cubic perovskite yttrium monoaluminate (space group Pm-3m) was studied in PBE, where its conduction-band effective mass equals 0.47 m0.
rhombohedral lanthanum aluminum oxide (space group R-3c) was studied in r²SCAN, where its conduction-band effective mass equals 0.73 m0.
Within r²SCAN, LuCuO2 (space group R-3m) (P = 1.5 GPa) is found to have an average volume per atom of 14.4 Å³/atom.
Within PBE, rock-salt ScS (space group Fm-3m) is found to have an average DOS within approximately ±0.2 eV of the Fermi level of 0.514 states/eV per atom and a mean Fermi velocity ⟨vF⟩ of 7.451 10⁵ m/s.
Within PET-OMAD-S (machine-learned potential), Pb2Zn2STe3 (space group Pm) is found to have a formation enthalpy of -0.35 eV/atom.
Within MACE-MPA-0 (machine-learned potential), CaCu5-type LaCo5 is found to have a formation enthalpy of -0.01 eV/atom.
Ca3PVO7 (space group I4mm) was studied in PET-OMat-S (machine-learned potential) (remark: without LO-TO splitting), where its maximum zone-center phonon frequency (no LO-TO splitting) equals 902 cm-1.
A 2D form of stannous iodide was studied in rSCAN, where its IP equals 6.01 eV.
magnesium monoxide (space group Fm-3m) was studied in PBE0@PBE, where its calculated Eg^dir equals 7.315 eV. Measurements on it find a band gap of 7.7 eV (rock salt).
Within PBEsol, calcium monotelluride (space group P63/mmc) is found to have a calculated Eg^dir of 1.792 eV.
Within GFN1-xTB (tight binding), ordered AlSb0.25As0.75 (space group P-43m) is found to have a lowest q = 0 optical phonon frequency ν_opt (minus sign if imaginary) of 10.63 cm-1.
InCu2BiSb2 (space group R3m) was studied in PET-OMat-S (machine-learned potential), where its average volume per atom equals 24.2 Å³/atom.
Within PBEsol, CdHgZnTe3 (space group Imm2) (-1.5% biaxial strain in the (001) plane) (remark: doubtful: the gap is so narrow that the bands may be inverted) is found to have a conduction-band effective mass of 0.03 m0.
Be3MgO4 (space group Pm) was studied in PBEsol, where its formation enthalpy equals -2.70 eV/atom.
Within SevenNet-l3i5 (machine-learned potential), trimagnesium diphosphide (space group P-3m1) is found to have an average volume per atom of 19.6 Å³/atom. Experiment gives Mg3P2 (Pn-3m) a volume of 20.75 Å³/atom (diffraction).
Within PBEsol, HfZr5N6 (space group C2/m) (+2% biaxial strain in the (100) plane) is found to have an average volume per atom of 12.0 Å³/atom.